{"formula": "chlorothiazide form I (C7H6ClN3O4S2)", "case": "+1.5% (001) biaxial strain", "xc": "HSE06+BSE", "binding energy E_bind of the lowest momentum-direct exciton [eV]": 1.614, "lowest dipole-allowed exciton energy [eV]": 3.172, "589 nm refractive index with excitonic contributions included": 1.926}
{"formula": "CoZn6Pd", "sg": "P4/mmm", "case": "at 10 GPa", "xc": "BEEF-vdW", "volume per atom [Å³/atom]": 13.0}
{"formula": "rubidium uranium oxide (Rb2UO4)", "sg": "Cmmm, no. 65", "xc": "SevenNet-l3i5 (machine-learned potential)", "volume per atom [Å³/atom]": 24.4}
{"formula": "Mn2CoAl", "sg": "F-43m", "case": "+1.5% biaxial strain in the (110) plane", "xc": "r²SCAN", "volume per atom [Å³/atom]": 13.1}
{"formula": "rubidium uranium bromide (Rb2UBr6)", "sg": "Fm-3m, no. 225", "xc": "rVV10+U", "volume per atom [Å³/atom]": 36.0}
{"formula": "aluminum telluride (Al2Te3)", "sg": "Imm2, no. 44", "xc": "r²SCAN", "volume per atom [Å³/atom]": 32.7}
{"formula": "magnesium mercury manganese telluride (MgHgMn2Te4)", "sg": "R3m, no. 160", "xc": "PBEsol", "remark": "not the ground state", "compression modulus [GPa]": 40}
{"formula": "silver manganese titanium sulfide (AgMnTiS4)", "sg": "Imma, no. 74", "case": "-3% (001) biaxial strain", "xc": "HSE06", "remark": "doubtful", "computed E_gap [eV]": 0.32}
{"formula": "intermetallic Mn3Pd5", "sg": "P4/mmm, no. 123", "case": "FM state", "xc": "PBEsol", "computed E_gap [eV]": 0.00}
{"formula": "intermetallic WRuCu", "sg": "I4mm, no. 107", "case": "+2% (110) biaxial strain, out-of-plane dimension fixed", "xc": "vdW-DF-C09", "density of states N(E) averaged over approximately EF ± 0.2 eV [states/eV per atom]": 0.997, "average Fermi velocity [10⁵ m/s]": 2.037}
{"formula": "Sc3UCo6Ge2", "sg": "P3m1", "case": "+2% biaxial strain in the (0001) plane", "xc": "PBEsol+SOC", "volume per atom [Å³/atom]": 14.0}
{"formula": "titanium platinum nickel silicide (Ti3Pt2NiSi3)", "sg": "Cm, no. 8", "xc": "PBEsol", "energy per atom referenced to the Imm2 atomic arrangement [meV/atom]": 1.916}
{"formula": "lithium lanthanum iron oxide (LiLa2FeO6)", "sg": "R-3, no. 148", "case": "-2% (11-20) biaxial strain", "xc": "r²SCAN", "remark": "not the ground state", "largest local magnetic moment (spin contribution) [μB]": 2.434, "strain energy per atom [meV/atom]": 7.609, "avg. in-plane stress (+ = tension) [GPa]": -5.714}
{"formula": "Y2Co5P2", "sg": "P4/mmm", "case": "-1.5% biaxial strain in the (001) plane", "xc": "HSE06", "computed E_gap [eV]": 0.00}
{"formula": "intermetallic Pt2Ni2AgRu3", "sg": "Amm2, no. 38", "xc": "r²SCAN", "energy per atom referenced to the I4mm atomic arrangement [meV/atom]": -65.98}
{"formula": "cobalt tin arsenide (Co5SnAs2)", "sg": "Immm, no. 71", "xc": "r2SCAN+rVV10", "volume per atom [Å³/atom]": 13.2}
{"formula": "zirconium carbide (Zr2C)", "sg": "P-3m1, no. 164", "xc": "rMS-RPBEl", "volume per atom [Å³/atom]": 17.5}
{"formula": "hafnium magnesium carbide (Hf2Mg2C)", "sg": "R-3m, no. 166", "xc": "r²SCAN", "lowest Γ-point phonon frequency excluding acoustic modes (imaginary reported as negative) [cm^-1]": 34.60}
{"formula": "intermetallic La2CoIn8", "sg": "P4/mmm, no. 123", "xc": "PBEsol", "lowest Γ-point phonon frequency excluding acoustic modes (imaginary reported as negative) [cm^-1]": 47.21}
{"formula": "GeSeTe", "case": "sheet", "xc": "r2SCAN+rVV10", "remark": "doubtful: two programs disagree under rev-vdW-DF2", "vertical distance between the top and bottom atoms [Å]": 10.11}
{"formula": "H3PO4", "sg": "Cm, no. 8", "experiment": "H3PO4 (P21/c): formation enthalpy -1280 kJ/mol (298 K, thermochemical tables)", "xc": "rev-vdW-DF2", "formation energy [eV atom⁻¹]": -1.55}
{"formula": "strontium hafnium oxide (Sr2HfO4)", "sg": "I4/mmm, no. 139", "case": "at a pressure of 15 GPa", "xc": "HSE06+BSE", "589 nm refractive index with excitonic contributions included": 2.087}
{"formula": "tantalum zirconium titanium silicide (Ta2ZrTiSi4)", "sg": "Pm, no. 6", "xc": "PET-OMAD-S (machine-learned potential)", "formation energy [eV atom⁻¹]": -0.74}
{"formula": "Na2SiMoN4", "sg": "I-4, no. 82", "case": "+1.5% (001) biaxial strain", "xc": "r²SCAN", "strain energy per atom [meV/atom]": 2.164, "avg. in-plane stress (+ = tension) [GPa]": 1.700}
{"formula": "InAl3N2As2", "sg": "Cm, no. 8", "case": "at a pressure of 1.5 GPa", "xc": "mBEEF", "remark": "doubtful: the average over energy may be far from the value at the Fermi level itself, and can even change the other way", "density of states N(E) averaged over approximately EF ± 0.2 eV [states/eV per atom]": 0.043}
{"formula": "P4SiSe8", "sg": "F-43m", "xc": "PBEsol", "formation energy [eV atom⁻¹]": -0.07}
{"formula": "cadmium tin mercury selenide (CdSn2HgSe4)", "sg": "P2/m, no. 10", "xc": "PBEsol", "average distance from the Cd site to its 6 nearest neighbors [Å]": 2.837}
{"formula": "scandium indium sulfide (Sc2InS)", "sg": "R-3m, no. 166", "case": "+3% axial strain in the [1-100] direction", "xc": "HSE06", "volume per atom [Å³/atom]": 21.1}
{"formula": "TaNb2WSe8", "sg": "P-6m2", "xc": "mBEEF", "density of states N(E) averaged over approximately EF ± 0.4 eV [states/eV per atom]": 0.545}
{"formula": "W3PtS6Se2", "sg": "P3m1, no. 156", "xc": "r2SCAN+rVV10", "formation energy [eV atom⁻¹]": -0.52}
{"formula": "lead silicide (PbSi5)", "sg": "Fmm2, no. 42", "case": "at a pressure of 1 GPa", "xc": "PET-OMat-S (machine-learned potential)", "volume per atom [Å³/atom]": 24.3}
{"formula": "intermetallic Pt3AgGa2", "sg": "P4/mmm, no. 123", "xc": "GAM", "remark": "doubtful: it relaxed to a cell whose proportions differ from the given one's by over 8%", "formation energy [eV atom⁻¹]": -0.58}